First-principles data

Compound; Symmetry; Method; Result; expt.
SrMg2(PO4)2; P-3; DFT (r2SCAN); volume per atom 14.3 Å³ per atom; -
Cu2OCl2; Fddd; DFT (r2SCAN); heat of formation -0.76 eV per atom; formation enthalpy -384.6 kJ/mol (298 K)
Tl3VO4; P41; DFT (r2SCAN); volume per atom 19.6 Å³ per atom; -
Hf3GeO8; P2/c; hybrid DFT (HSE06); heat of formation -3.11 eV per atom; -
NbSi2N4; R3m; DFT (r2SCAN); "crystallographic density Dx 4.43 g/cm³; energy relative to the most stable decomposition products 111 meV per atom; cohesive energy 6.14 eV per atom"; -
Mn3O5; C2/c; r2SCAN+U+rVV10; "maximum on-site magnetic moment 3.32 μB; μ0M 1.58 T; magnitude of the spin polarisation P at the Fermi energy 100 %; energy of the lowest non-ferromagnetic order relative to the ferromagnetic state 27 meV per magnetic atom"; -
ErS; Fm-3m; DFT-PBEsol; "crystallographic density Dx 8.48 g/cm³; Fermi-level density of states 0.42 per eV per atom"; density 8.38 g/cm³
ZnTaO3F; Pc; B3LYP; volume per atom 11.9 Å³ per atom; -
NaHF2; R-3m; hybrid DFT (HSE06); calculated minimum direct band gap 9.31 eV; -
CuCrCl4; P4/mbm; r2SCAN+U; magnetization M 0.50 μB per atom; -
CuPS; Imm2; DFT (r2SCAN); calculated minimum direct band gap 0.36 eV; -
Na3LiIrO4; P-1; DFT (r2SCAN); heat of formation -1.48 eV per atom; -
Fe3Ir; Fm-3m; DFT (r2SCAN); heat of formation -0.16 eV per atom; -
TlCN; R3m; hybrid DFT (HSE06); calculated bandgap energy 3.37 eV; -
Ag3TaTe4; P-43m; hybrid DFT (HSE06); "calculated minimum direct band gap 2.35 eV; crystallographic density Dx 6.10 g/cm³; energy relative to the most stable decomposition products -67 meV per atom"; -
LiCrHfO4; Imma; hybrid DFT (HSE06); calculated bandgap energy 4.74 eV; -